Simulation summary

1. KVCl6 [F-43m, no. 216]: HSE12s calculated widest gap in the density of states around E_F 1.951 eV, calculated HOMO-LUMO gap 1.951 eV
2. 3R-silver aluminium oxide, vanadium at the silver position, substituted fraction x = 1/7: revTPSS (remark: doubtful: the moment doesn't fit the electron count, so bands are partly filled on this k-mesh) calculated widest gap in the density of states around E_F 0.860 eV, calculated HOMO-LUMO gap 0.000 eV [lab value: undoped AgAlO2 (3-layer polytype, R-3m): band gap 3.2 eV (powder, diffuse reflectance)]
3. In2AlP3 [C2221]: HSE06 calculated widest gap in the density of states around E_F 2.218 eV, calculated HOMO-LUMO gap 2.218 eV
4. Sr3Ca3SnS8 [R-3m, no. 166]: PBEsol calculated widest gap in the density of states around E_F 1.087 eV, calculated HOMO-LUMO gap 1.087 eV